According to DFT (PBE), TiW2HfO8 (Pmmm) has a cell volume per atom of 11.7 Å³/atom. At the PET-MAD-S 1.6 (machine-learned potential) level, HgMg2SeTe2 (I-4m2) (+3.6% biaxial strain in (001), no Poisson relaxation) (remark: without LO-TO splitting) shows an ω_max(Γ) of 264 1/cm. At the DFT (PBE) level, hexagonal La2O3 (P-3m1) (-3% biaxial strain in the (0001) plane) shows a relative permittivity ε_r (electronic contribution, averaged over directions) of 4.769. Measurements on unstrained La2O3 (P-3m1) find an electronic permittivity of 4 (from refractive index squared). According to r2SCAN meta-GGA, CuTi (Pm-3m) (keeping the ScCu lattice) has an incompressibility of 59 GPa. At the r2SCAN meta-GGA level, InGaAsSb (Pmm2) (shear strain of +6.75% between the [100] and [010] directions) shows a calculated band gap of 0.00 eV. At the AM05 level, TlPt5As (P4/mmm) shows an electronic DOS in a window of about ±0.2 eV centered on the Fermi energy of 0.174 states/eV per atom. At the PET-OMAD-S (machine-learned potential) level, WSeO6 (P4mm) shows a lowest ω_opt(Γ) (< 0 if imaginary) of -174.5 1/cm. According to DFT (PBEsol), ScGa2InN4 (P3m1) (under uniaxial strain of +0.5% in the [0001] direction) (remark: without LO-TO splitting) has an ω_max(Γ) of 676 1/cm. According to revPBE, Na6LiCuS4 (C2/m) (remark: doubtful: it includes the strain energy of another functional's geometry) has a ΔE_f of -0.95 eV per atom. According to HSE06 hybrid DFT, ordered Ge0.5Sn0.5O (P4mm) has a calculated minimum direct band gap of 2.656 eV. At the MACE-MPA-0 (machine-learned potential) level, GeHf2N4 (P2_1/m) shows a ΔE_f of -1.06 eV per atom. According to DFT (PBEsol), LiFeS2O8 (C2/m) (at 6 GPa) has a distance from sulfur to the furthest atom in its first coordination sphere of 1.499 Å and a relative volume change of -12.82 %. At the PET-MAD-S 1.6 (machine-learned potential) level, ordered CdS0.5Se0.5 (P3m1) (P3m1 configuration, 12% heteroatomic pairs) shows a ΔE_f of -0.79 eV per atom. At the PET-MAD-S 1.6 (machine-learned potential) level, Mg5HgSe2Te4 (P3m1) (remark: without LO-TO splitting) shows an ω_max(Γ) of 314 1/cm. At the DFT-LDA level, hexagonal niobium diboride shows a cell volume per atom of 9.0 Å³/atom. At the GFN1-xTB (tight binding) level, Mo3NbS7Se (P3m1) (pressurized to 8 GPa) shows a cell volume per atom of 15.7 Å³/atom. At the DFT (PBEsol) level, Heusler AlRu2Ta shows a crystal density of 11.88 g/cm³, an average distance from each atom to its closest neighbor of 2.651 Å, a cell length a of 6.121 Å and an average nearest-neighbor distance at the 8-coordinate Ta site of 2.651 Å. Measurements on it find a = 6.13 Å (powder X-ray diffraction). At the rev-vdW-DF2 level, Ge2Ga2Se5 (P-3m1) shows a cell volume per atom of 22.2 Å³/atom. According to DFT (PBEsol), In3Na5O4 (Cmmm) (at 5 GPa) has a calculated band gap of 0.00 eV. At the SevenNet-0 (machine-learned potential) level, CsCl-type GdZn shows a ΔE_f of -0.37 eV per atom. At the DFT (PBE) level, CuCo2Ru (Cm) (-3% biaxial strain parallel to (100)) (remark: doubtful) shows an electronic DOS in a window of about ±0.2 eV centered on the Fermi energy of 1.049 states/eV per atom and a mean in-plane stress σ_∥ (positive = tensile) of -16.20 GPa. According to r2SCAN meta-GGA, ordered PtGe0.5Si0.5 (Pmc2_1) (+3% biaxial strain in (001), no Poisson relaxation) has an electronic DOS in a window of about ±0.2 eV centered on the Fermi energy of 0.257 states/eV per atom, an E_strain of 29.88 meV atom⁻¹ and a mean in-plane stress σ_∥ (positive = tensile) of 9.318 GPa. According to DFT (PBEsol), Ni2Co2Fe3 (Cm) (+3% biaxial strain parallel to (010)) has a total magnetic moment per atom of 1.81 μB per atom. According to TPSS, ordered PdSn0.5Ge0.5 (Pmn2_1) (under uniaxial strain of -3% in the [100] direction) has a calculated band gap of 0.00 eV. According to DFT (PBEsol), VTiTaHfSi8 (Cm) (under uniaxial strain of -1% in the [010] direction) has a calculated band gap of 0.00 eV. At the DFT (PBEsol) level, rock-salt LaN (Fm-3m) shows an incompressibility of 129 GPa. As measured, LaN (Fm-3m) has a bulk modulus of 135.5 GPa (powder, high-pressure XRD). At the DFT (PBEsol) level, NbTa5 (P2/m) (under uniaxial strain of -2.4% in the [001] direction) shows a calculated band gap of 0.00 eV. At the WC level, K2BaS2 (P-3m1) (under uniaxial strain of -0.5% in the [11-20] direction) shows an electron effective mass m* of 0.32 m₀. At the DFT (PBEsol) level, NbVO4 (P2_1/c) shows a ΔE_f of -2.56 eV per atom. At the Stillinger-Weber (force field) level, Hg2Cd4S5Te (P3m1) (remark: without LO-TO splitting) shows an ω_max(Γ) of 374 1/cm. According to SevenNet-0 (machine-learned potential), Nb2Zr3N5 (R-3m) has an elastic constant C44 of 125.3 GPa, a Hill-averaged Poisson ratio of 0.366, a longitudinal wave velocity of the polycrystalline aggregate of 7.319 km/s, a shear sound speed (polycrystalline) of 3.365 km/s and a Debye temperature from elastic constants of 495.8 K. According to r²SCAN+D3(BJ), LuYSe2F2 (R-3m) (-0.8% biaxial strain parallel to (0001)) has an electron effective mass m* of 0.50 m₀.